formula & symmetry & system & theory & calculated band gap [eV] & measured \\
\hline
ordered Ba$_{1.5}$Sr$_{0.5}$ZnAsSb & Pm & - & PBEsol & 0.3 & - \\
ordered Sr$_{2}$Si$_{0.5}$Ge$_{0.5}$O$_{4}$ & F222 & - & HSE06 & 5.3 & - \\
SnRbH & P2$_{1}$/m & in the KSnH lattice & TASK & 1.3 & - \\
trigonal Zr3SSeTe4 & P3m1 & (0001)-plane biaxial strain: +1% & HSE06 & 0.0 & - \\
ordered BeBr$_{1.5}$I$_{0.5}$ & Cm & - & CAM-B3LYP & 8.9 & - \\
YRbS$_{2}$ & R$\bar{3}$m & - & PBE0-1/3 & 4.6 & YRbS2 (R-3m): band gap = 4.04 eV (doped, band edge in photoluminescence excitation) \\
HfZrGeP & R3m & - & HSE06 & 0.0 & - \\
CuV$_{2}$S$_{4}$ & Imm2 & P = 20 GPa & HSE06 & 0.0 & CuV2S4 (spinel, Fd-3m) at ambient pressure: band gap = 0 eV (a metal, no gap) \\
SrMnGe & P4/nmm & +1% uniaxial strain along [001] & PBEsol+DMFT & 0.0 & - \\
Y$_{4}$SbS$_{3}$ & I4/mmm & - & r²SCAN+SOC & 0.0 & - \\
AgIn2AsTe2 & I-4m2 & - & HSE06 & 0.5 & - \\
CaInGe & C2/m & on the lattice of SrInGe & r²SCAN+D3(BJ) & 0.0 & - \\
Cu$_{2}$AlBa & R3m & - & r2SCAN & 0.0 & - \\
InPd$_{3}$Mg$_{2}$ & R$\bar{3}$m & - & r²SCAN+D3(BJ)-ATM & 0.0 & - \\
Cu$_{2}$BaAs$_{2}$ & P4/nmm & sheared by +2.4% between the [001] and [100] axes & r²SCAN+SOC & 0.0 & - \\
MnCr2CuN & P4/mmm & - & PBEsol+DMFT & 0.0 & - \\
CuTa$_{2}$As$_{4}$ & P$\bar{4}$m2 & - & HSE06 & 0.0 & - \\
CaRbCsBrI$_{3}$ & Imm2 & in the CsRbCaClI$_{3}$ lattice & LDA & 3.8 & - \\
Tl$_{2}$MgSiSe$_{4}$ & I$\bar{4}$2m & - & HSE06 & 1.2 & - \\
LuF$_{3}$ & Pm$\bar{3}$m & R$\bar{3}$c before relaxation & r2SCAN & 6.6 & - \\
ScLaO$_{3}$ & P2$_{1}$/m & - & r2SCAN & 4.3 & ScLaO3 (Pnma): band gap = 6.0 eV (onset of optical conductivity) \\
WTiMo2Te8 & Pmm2 & at 1.5 GPa & HSE06 & 0.0 & - \\
ordered Sn$_{0.75}$Si$_{0.25}$O$_{2}$ & Immm & - & r²SCAN+rVV10 & 2.3 & - \\
GaAl$_{2}$Zr$_{6}$N$_{3}$ & C2/m & - & AM05 & 0.0 & - \\